Calculated properties

Within r2SCAN, KSbO3 (potassium metaantimonate) in R-3 is found to have a formation energy per atom of -1.78 eV atom⁻¹.
PdS in P4/mmm was studied in r²SCAN+rVV10, where its formation energy per atom equals -0.10 eV atom⁻¹. When PdS (P42/m) is measured, the formation enthalpy is -75 kJ/mol, or -0.39 eV/atom (298 K, thermochemical tables).
Within r²SCAN+rVV10, Na4WFe2As4 in I-42m is found to have a formation energy per atom of -0.39 eV atom⁻¹.
Tl2MnVCl6 in Fm-3m was studied in r2SCAN, where its formation energy per atom equals -1.48 eV atom⁻¹.
Li2CrO4 (lithium chromate) in I-42d was studied in r²SCAN+U, where its formation energy per atom equals -2.07 eV atom⁻¹. When Li2CrO4 (R-3) is measured, the formation enthalpy is -1389 kJ/mol (298.15 K, National Bureau of Standards evaluation of thermochemical measurements).
Ca2Pt3O8 in C2/m was studied in r²SCAN+U+rVV10, where its formation energy per atom equals -1.59 eV atom⁻¹.
SrAu2Sn2 in I4/mmm was studied in r2SCAN, where its formation energy per atom equals -0.55 eV atom⁻¹.
Within r²SCANh, Zn2SiS4 in I-42m is found to have a formation energy per atom of -0.92 eV atom⁻¹.
Within r²SCAN+rVV10, Cs2WI6 in I4/mmm is found to have a formation energy per atom of -0.91 eV atom⁻¹.
Tl2MoO4 (thallium molybdate) in R3 was studied in r²SCANh, where its formation energy per atom equals -1.59 eV atom⁻¹.
Within r²SCAN+U, MnMo2O8 in P-1 is found to have a formation energy per atom of -1.80 eV atom⁻¹.
Within PBE, Zr3VSb5 in P63/mcm is found to have a formation energy per atom of -0.33 eV atom⁻¹.